GGA-PBEsol run on YInGe2O7 (C2), +2% biaxial strain in the (001) plane finished: calculated band gap = 2.74 eV
r²SCAN run on CaAg4P2 (Cmmm) finished: volume per atom = 18.4 Å³/atom
DFT-LDA run on CsNa2H3 (Immm) finished: K0 = 20 GPa
MACE-MPA-0 (machine-learned potential) run on Ca2 Hg1 O3 (R-3m, no. 166) finished: elastic constant C44 = 6.71 GPa, Hill-averaged Poisson ratio = 0.368
r²SCAN run on Y6Pd2LiZn3 (I4mm) (remark: without LO-TO splitting) finished: top zone-centre optical mode = 341 1/cm
GGA-PBEsol run on CsPbBiBr6 (P312) finished: calculated band gap = 2.97 eV
r2SCAN+D3(BJ) run on Br1 H1 O1 Th1 (R-3m, no. 166) finished: volume per atom = 18.0 Å³/atom
r²SCAN run on Cu2 Ga1 Sc1 Te4 (I-4, no. 82), at the lattice parameters of Cu2GaAlTe4 finished: calculated band gap = 0.92 eV
r²SCAN run on Al1 Ge3 Ni4 (Im-3m, no. 229) finished: cell parameter a = 5.809 Å, density = 8.127 g/cm3, avg. NN distance rNN = 2.515 Å
HSE run on Sc1 Si2 W2 (P4/mbm, no. 127) finished: formation energy from the elements = -0.28 eV atom⁻¹
PBEsol+D3(BJ) run on Ba1 Sr3 Zn2 (P4mm, no. 99), +1% strain applied along the [001] axis finished: volume per atom = 34.4 Å³/atom
GGA-PBEsol run on Ca4 Cl5 F3 (Pm, no. 6) finished: ⟨ε∞⟩ = 3.082, directionally averaged long-wavelength refractive index = 1.756
DFT-LDA run on Ge3 Y1 (Pm-3m, no. 221) (remark: without LO-TO splitting) finished: top zone-centre optical mode = 206 1/cm
GFN1-xTB (tight binding) run on As1 In7 N2 P4 (R3m, no. 160) finished: volume per atom = 24.0 Å³/atom
HSE run on Al2 As1 In2 P3 (R3m, no. 160), -1.5% equibiaxial strain in (0001) finished: volume per atom = 23.1 Å³/atom
r2SCAN+rVV10 run on CaNiGa2 (Cmcm), on the lattice of CaZnGa2 finished: DOS within ~0.2 eV of EF = 0.497 states/eV per atom
revTPSS run on Mn1 Pd3 (Pm-3m, no. 221), at the lattice parameters of MnNi3 finished: magnetic moment per atom = 0.97 Bohr magnetons per atom
optPBE-vdW run on As2 Ge2 Hf1 Zr1 (P4mm, no. 99) finished: volume per atom = 19.2 Å³/atom
r²SCAN run on Nb3 Zn2 (I4/mmm, no. 139) finished: formation energy from the elements = 0.05 eV atom⁻¹
HSE run on Cu1 F6 Sn1 (P-1, no. 2), -4.5% strain applied along the [010] axis finished: maximum distance from Cu to its first-shell neighbors = 1.943 Å, average transverse strain = 0.306 %
HSE run on GaAl2As3 (Imm2), at 2 GPa finished: calculated band gap = 2.06 eV
PET-OMat-S (machine-learned potential) run on Al1 Ni3 Ti2 (P4/mmm, no. 123), at the lattice parameters of Ti2Ru3Al finished: lowest optical-branch frequency at the BZ center (negative for an imaginary mode) = 41.70 1/cm
r2SCAN+rVV10 run on rhombohedral lanthanum ferrite, -3% uniaxial deformation along [0001], cell otherwise fixed finished: DOS within ~0.2 eV of EF = 0.280 states/eV per atom, electron spin polarization in an energy window around EF = -24.65 %, highest spin moment of any atom = 3.821 μ_B, E(ε) − E(0) = 8.686 meV/atom, applied uniaxial stress (σ > 0 for tension) = -7.753 GPa [measured: unstrained LaFeO3 (orthorhombic perovskite, Pnma): ordered moment = 4.6 μB (for Fe)]
HSE run on La1 Mg1 Ni2 P2 (P-3m1, no. 164) finished: K0 = 124 GPa